crystal & symmetry & system & functional & remark & result & experiment \\
\hline
WZ AlAs & - & - & GGA-PBEsol & - & theoretical direct gap E$_{g}$,dir 1.706 eV & AlAs (F-43m): smallest direct gap 2.9 eV (300 K) \\
rock-salt PbSe & Fm-3m & - & LDA & - & volume 27 Å^3/atom & volume 28.45 Å³/atom (120 K, diffraction) \\
SnGa$_{4}$SiO$_{10}$ & Amm2 & - & r²SCAN & - & electron effective mass m* 0.32 mₑ & - \\
hexagonal diamond (C) & - & - & GGA-PBE & - & harmonic average of the effective mass of holes over crystal directions 0.460 mₑ & C (diamond, Fd-3m): hole mass 1.1 m_e (single crystal, effective mass from Hall data, natural p-type, Hall measurements) \\
BaCaTi2O6 & Fm-3m & on the lattice of BaSrTi2O6 & HSE06 & - & theoretical VBM–CBM gap 3.3 eV & - \\
hexagonal H$_{2}$CdO$_{2}$ & - & ε$_{biax}$ = +1% in the (0001) plane, all other strains zero & LDA & - & strain energy per atom 1.113 meV atom⁻¹; average in-plane stress (tensile positive) 1.875 GPa & - \\
HfSi5N8 & I-4 & - & HSE06@PBE & - & theoretical VBM–CBM gap 4.8 eV & - \\
W$_{4}$S$_{3}$Se$_{5}$ & P3m1 & - & revTPSS & - & electron effective mass m* 0.42 mₑ & - \\
lanthanum silver hafnium oxide La$_{2}$Ag$_{2}$Hf$_{3}$O$_{10}$ & I4/mmm & - & PBE+U & - & theoretical direct gap E$_{g}$,dir 1.939 eV & - \\
potassium lanthanum hafnium oxide KLaHfO$_{4}$ & P4/nmm & - & r²SCAN & - & theoretical VBM–CBM gap 3.9 eV & - \\
copper oxide CuO & P6$_{3}$mc & - & MACE-MPA-0 (machine-learned potential) & doubtful: it relaxed to a cell whose proportions differ from the given one's by over 8% & compression modulus 133 GPa & - \\
Sr2MgWS6 & I4/m & - & GGA-PBEsol & - & volume 21 Å^3/atom & - \\
gamma-InSe & R3m & - & r2SCAN+D3(BJ) & - & volume 30 Å^3/atom & - \\
scandium indium aluminum nitride ScInAl$_{2}$N$_{4}$ & I$\bar{4}$ & ε$_{biax}$ = -3% in the (001) plane, all other strains zero & GGA-PBEsol & - & frequency of the lowest Γ-point optical mode (negative values denote imaginary frequencies) 177.6 cm^-1; orientationally averaged electronic relative permittivity ε$_{r}$,∞ 5.886; directionally averaged long-wavelength refractive index 2.426; Δn (n$_{e}$ − n$_{o}$) -0.052 & - \\
ReMoS$_{2}$Te$_{2}$ & P$\bar{6}$m2 & - & PBE+D3(BJ) & - & formation energy per atom -0.4 eV per atom & - \\
rubidium manganese bromide RbMnBr$_{3}$ & P6$_{3}$/mmc & spin-polarized, FM & LDA+U & - & largest local spin magnetic moment μ$_{spin}$ 4.550 Bohr magnetons & RbMnBr3 (CsNiCl3 type, P63/mmc): ordered moment 3.6 μB (for Mn, extrapolated to 0 K, neutron diffraction) \\
Cs4Ni3ZnF12 & R-3m & - & PBE+U & - & volume 17 Å^3/atom & - \\
cubic perovskite TiPbO$_{3}$ & - & - & GGA-PBEsol & doubtful & electron effective mass m* 0.66 mₑ & - \\
sodium nickel selenide NaNiSe$_{2}$ & C2/c & - & PET-OMat-S (machine-learned potential) & doubtful: it relaxed to a cell whose proportions differ from the given one's by over 8% & volume 22 Å^3/atom & - \\
W$_{2}$Si$_{3}$C$_{5}$ & R3m & - & PET-OMAD-S (machine-learned potential) & - & elastic stiffness c44 66.53 GPa & - \\
Lu$_{2}$ScZn$_{9}$ intermetallic & P$\bar{3}$m1 & - & SCAN & - & theoretical VBM–CBM gap 0.0 eV & - \\
alpha-cristobalite SiO$_{2}$ & P4$_{1}$2$_{1}$2 & (100)-plane biaxial strain: +2% & GGA-PBEsol & without LO-TO splitting & top zone-centre optical mode 1203 cm^-1 & unstrained SiO2 (P41212): highest zone-centre phonon 1196 cm⁻¹ (powder, infrared spectroscopy) \\
Zr$_{6}$CN$_{5}$ & P2/m & uniaxially strained by +2.4% along [100] & GGA-PBEsol & - & volume 12 Å^3/atom & - \\
PtCu$_{2}$Al$_{3}$ intermetallic & P4/mmm & - & GGA-PBEsol & - & cell length a 3.114 Å; cell length c 8.355 Å; D$_{calc}$ 8.260 g cm⁻³; mean nearest-neighbour distance 2.597 Å & - \\
SnGe$_{4}$Si & Imm2 & ε$_{biax}$ = +2% in the (001) plane, all other strains zero & GGA-PBEsol & doubtful & strain energy per atom 8.263 meV atom⁻¹ & - \\
Ba4SrZr5O15 & Cmmm & - & rigid-ion Morse (force field) & - & frequency of the lowest Γ-point optical mode (negative values denote imaginary frequencies) 67.14 cm^-1 & - \\
Zr$_{2}$GeSn & P3m1 & - & revPBE & - & volume 25 Å^3/atom & - \\
Sn$_{3}$SiGe$_{4}$ & R3 & ε$_{biax}$ = +2% in the (0001) plane, all other strains zero & r²SCAN & - & mean nearest-neighbour distance 2.566 Å; smallest first-neighbour distance of silicon 2.389 Å; distance from Si to its farthest first-shell neighbor 2.609 Å & - \\
elpasolite Cs2NaLaCl6 & Fm-3m & - & GW (G0W0 from PBE) & - & theoretical direct gap E$_{g}$,dir 7.747 eV & - \\
Ag3Cu3AlSn & Pm & - & MACE-MPA-0 (machine-learned potential) & without LO-TO splitting & top zone-centre optical mode 236 cm^-1 & - \\
TiSiO$_{4}$ & Cmmm & in the SnSiO$_{4}$ lattice & r²SCAN & - & electron effective mass m* 0.90 mₑ & - \\
infinite-layer CoCaO$_{2}$ & P4/mmm & uniaxially strained by -1% along [100] & PW91 & - & magnetic moment per atom 0.5 μB/atom & - \\